First-principles data

[r2SCAN] CaZn12 (space group I4/mmm): field gradient Vzz (Ca) = 0.33 ×10²¹ V/m², field gradient's asymmetry (Ca) = 0.00, quadrupole coupling size (Ca) = 0.328 MHz, highest NQR line (Ca) = 0.070 MHz
[r2SCAN+rVV10] La4As3Se (space group P2/c, No. 13): formation energy = -1.99 eV/atom
[r2SCAN] Co2Rh2Ir3 (space group C2/m, No. 12): shear modulus = 162 GPa, Young's modulus = 409 GPa, Poisson ratio = 0.26, density = 16.2 g/cm³, hydrostatic bulk modulus = 286 GPa, universal anisotropy index = 0.46
[r2SCAN] Ca4AgZn (space group P4/mmm, No. 123): nearest neighbours (Ca–Zn) = 3.17 Å, nearest neighbours (Ca–Ag) = 3.18 Å
[r2SCAN] Ba2LaZrO6 (space group C2/m, No. 12): net magnetic moment = 0.10 μB/atom
[HSE06] Cs2RbAg3Sb2 (space group R-3m, No. 166): calculated band gap = 1.82 eV
[r2SCAN+rVV10] La5P4Te (space group Immm, No. 71): permittivity at 633 nm (ε1) = 9.9, permittivity at 633 nm (ε2) = 6.7
[r2SCAN+rVV10] C5H4O2N2 (space group P21/m): volume = 9.4 Å³/atom; vs experimental value: volume 10.17 Å³/atom (293 K, diffraction)
[r2SCAN+rVV10] Ca4Sb2N (space group I4/mmm, No. 139): width of hyperbolic range = 0.02 eV, mean interband ε2 from 800 to 2500 nm = 9.0
[HSE06] BaPr2PtO5 (space group P4/mbm, No. 127) (remark: 4f levels left out): calculated least direct gap = 3.91 eV, calculated band gap with spin-orbit coupling = 3.57 eV, calculated least direct gap with spin-orbit coupling = 3.72 eV
[r2SCAN] TiNiRhGa (space group I-4m2): mean Bader basin volume (Ti) = 9.3 Å³, mean Bader basin volume (Ni) = 13.1 Å³, mean Bader basin volume (Rh) = 17.9 Å³, mean Bader basin volume (Ga) = 12.9 Å³
[r2SCAN+rVV10] Pb3Br5Cl (space group C2/m): formation energy = -1.06 eV/atom
[r2SCAN] Zr2Rh2Zn (space group Immm, No. 71): field gradient Vzz (Zr) = -1.44 ×10²¹ V/m², field gradient's asymmetry (Zr) = 0.95, quadrupole coupling size (Zr) = 6.11 MHz, highest NQR line (Zr) = 1.63 MHz, field gradient Vzz (Rh) = 13.6 ×10²¹ V/m², field gradient's asymmetry (Rh) = 0.46
[r2SCAN] La2Pd2Au (space group Cmmm, No. 65): nearest neighbours (Pd–Pd) = 2.76 Å, nearest neighbours (Pd–Au) = 2.83 Å, nearest neighbours (La–Pd) = 2.98 Å
[r2SCAN] PdAg5Au6 (space group C2/m, No. 12): resistivity times mean free path along worst axis = 12.3 ×10⁻¹⁶ Ω m²
[r2SCAN] NiRuIr6 (space group P4/mmm, No. 123): electrons per atom (filled shells, Ni 3d) = 8.7, band centre from the Fermi level (filled shells, Ni 3d) = -2.25 eV, electrons per atom (filled shells, Ru 4d) = 7.1, band centre from the Fermi level (filled shells, Ru 4d) = -3.60 eV, electrons per atom (filled shells, Ir 5d) = 7.8, band centre from the Fermi level (filled shells, Ir 5d) = -3.81 eV
[GW (G₀W₀@r2SCAN)] BaHgSnS4 (space group Ama2, No. 40): calculated least direct gap = 3.34 eV, quasiparticle weight at valence top = 0.76, quasiparticle weight at conduction bottom = 0.80, calculated band gap with spin-orbit coupling = 3.20 eV, calculated least direct gap with spin-orbit coupling = 3.33 eV; vs experimental value: band gap 2.77 eV (powder)
[r2SCAN] Rb2CuPu3O12 (space group P-1, No. 2): effective density of valence states at 300 K = 2.3e+20 per cm³, distance to the next valence band of its spin = 0.56 eV, distance to the valence top of the other spin = 0.54 eV
[r2SCAN] LaAm5N6 (space group C2/m, No. 12): formation energy = -1.32 eV/atom
[r2SCAN] LaRh3Zn2 (space group P6/mmm): reflectance (450 nm) = 50 %, reflectance (550 nm) = 60 %, reflectance (633 nm) = 62 %, reflectance (650 nm) = 63 %
[r2SCAN] MnCoIr6 (space group P4/mmm, No. 123): shear modulus = 180 GPa, Young's modulus = 449 GPa, Poisson ratio = 0.25, density = 19.1 g/cm³, hydrostatic bulk modulus = 300 GPa, universal anisotropy index = 0.33
[r2SCAN] Sr2Ir2Al (space group Immm, No. 71): unscreened plasma energy of free electrons = 3.86 eV, least unscreened plasma energy over polarisations = 2.44 eV, lowest plasmon = 11.35 eV, plasmonic quality −ε1/ε2 at 633 nm = 0.02, sunlight absorbed by an opaque piece = 51 %, daylight through a 10 nm film = 36 %
[r2SCAN] Mg3Zr5 (space group Pmm2): elastic constant (C11) = 120 GPa, elastic constant (C12) = 20.8 GPa, elastic constant (C13) = 63.4 GPa, elastic constant (C22) = 128 GPa, elastic constant (C23) = 60.5 GPa, elastic constant (C33) = 75.8 GPa
[r2SCAN] CaLa12Co6 (space group Im-3, No. 204): magnetisation = 0.012 T, spin polarisation at Fermi level = -1 %